Computed values

ordered GeS0.5Se0.5 (Pmn2_1, No. 31), ε_[100] = -1.5%, uniaxial by GW (G0W0@PBE) => calculated band gap 1.09 eV [lab value: unstrained GeS0.5Se0.5 (alloy, Pnma): band gap = 1.28 eV (optical absorption)]
cubic perovskite lanthanum aluminate, ε_[001] = -3%, uniaxial by HSE06@PBE => calculated band gap 4.81 eV [lab value: unstrained LaAlO3 (perovskite): band gap = 5.6 eV (d-state bandgap)]
ordered Hf0.5Zr0.5O2 (C2/m, No. 12), under biaxial strain of +1% in the (010) plane by PBE => lattice constant a 12.08 Å, lattice constant b 3.573 Å, lattice constant c 6.308 Å, density 8.270 g/cm³, mean distance to the nearest neighbour 2.206 Å, shortest distance from Hf to its first shell of neighbours 2.204 Å
Sc4IrCuZn2 (R-3m, No. 166) by r²SCAN+SOC (remark: doubtful: it includes the strain energy of another functional's geometry) => energy of formation -0.59 eV per atom
lithium fluoride (LiF), at 20 gigapascals by PBEsol => calculated smallest direct gap 11.04 eV [lab value: LiF (Fm-3m) at ambient pressure: band gap = 13.6 eV (direct)]
ordered Ba0.5Sr0.5TiO3 (Pmm2, No. 25), ε_[100] = +1.5%, uniaxial by vdW-DF-cx => volume 12.4 Å³ per atom
PdAu3Sn (P3m1, No. 156), under biaxial strain of -1.5% in the (0001) plane by PBE => volume 20.1 Å³ per atom
lead(II) oxide (PbO) (Pmn2_1, No. 31) by rev-vdW-DF2 => calculated band gap 1.71 eV [lab value: PbO (tetragonal, P4/nmm): band gap = 1.9 eV (indirect)]
ScAl3B2N6 (Cm) by PET-MAD-S 1.6 (machine-learned potential) => energy of formation -1.12 eV per atom
h-boron nitride (P6_3/mmc, No. 194), ε_[1-100] = +2.4%, uniaxial by GW (G0W0@PBE) => calculated band gap 4.95 eV [lab value: unstrained BN (hexagonal, P63/mmc): band gap = 5.9 eV (direct)]
PbCaZr2O6 (P4/mmm, No. 123) by r2SCAN => volume 14.2 Å³ per atom
zircon-type yttrium phosphate by MACE-MPA-0+D3(BJ) (machine-learned potential) => energy of formation -3.27 eV per atom
ordered Hf0.375Ti0.625N (Pmmm, No. 47) by BLYP => density of states within about 0.4 eV of the Fermi level 0.434 states/eV per atom
ordered Hf0.5Zr0.5NbO4 (Pmm2, No. 25), under biaxial strain of +1.5% in the (001) plane by PBE (remark: doubtful: the average over energy may be far from the value at the Fermi level itself, and can even change the other way) => density of states within about 0.4 eV of the Fermi level 0.506 states/eV per atom
Sb2O2ClBr, sheet by PBEsol => mean electron mass 0.26 electron masses
zinc-blende GaP (F-43m) by HSE06 => calculated smallest direct gap 2.555 eV [lab value: smallest direct gap = 2.9 eV (300 K)]
AuGaSeTe (Cc, No. 9) by PBEsol => mean distance from the Au site to its 4 nearest neighbours 2.640 Å
SbVO4 (I41md) by r2SCAN => largest spin moment on one atom 1.840 μB
FeNiBAs (Pm, No. 6), at 6 gigapascals by RPBE => density of states within about 0.2 eV of the Fermi level 0.530 states/eV per atom, spin polarisation near the Fermi level -26.88 %, largest spin moment on one atom 0.959 μB
Au2CuSn3 (P-3m1, No. 164), ε_[0001] = -0.75%, uniaxial by PBEsol => density of states within about 0.4 eV of the Fermi level 0.344 states/eV per atom, energy relative to the unstrained cell 0.577 meV/atom, uniaxial stress, positive in tension -1.121 GPa
Al3NP2 (P3m1, No. 156) by WC (remark: doubtful: it includes the strain energy of another functional's geometry) => energy of formation -0.60 eV per atom
Ga2AlNSb2 (Imm2, No. 44) by LDA => volume 20.7 Å³ per atom
TaNb2C3 (Immm, No. 71) by LDA => volume 10.8 Å³ per atom
gamma-indium monoselenide (R3m, No. 160) by SevenNet-0+D3(BJ) (machine-learned potential) => elastic constant C44 2.86 GPa
zirconium silicate (ZrSiO4) (I-4m2, No. 119) by r²SCAN+rVV10 => energy of formation -3.17 eV per atom [lab value: ZrSiO4 (zircon, I41/amd): formation enthalpy = -2033.4 kJ/mol, or -3.5125 eV/atom (298 K)]
InGaScAlO6 (R3, No. 146), ε_[0001] = -1%, uniaxial by CHGNet 0.3.0 (machine-learned potential) => volume 10.8 Å³ per atom
Zr2Mo3C3Sn2 (P3m1, No. 156), keeping the Ge2Mo3C3Sn2 lattice by WC => calculated band gap 0.00 eV
MnZn3 (P4/mmm), +1.6% biaxial strain in the (001) plane by MS2 => calculated band gap 0.00 eV
CoZn2O3 (Cm) by r2SCAN (remark: doubtful: it includes the strain energy of another functional's geometry) => energy of formation -1.47 eV per atom
α-quartz silica, under biaxial strain of -2% in the (0001) plane by Tersoff (force field) => energy relative to the unstrained cell 3.672 meV/atom, mean in-plane stress, positive in tension -2.164 GPa
niobium nitride (NbN) (Fm-3m, No. 225) by rev-vdW-DF2 => volume 10.8 Å³ per atom [lab value: volume = 10.52 Å³/atom (diffraction)]
Eu2Ni7In16 (Cmmm) by PBE+U => volume 21.1 Å³ per atom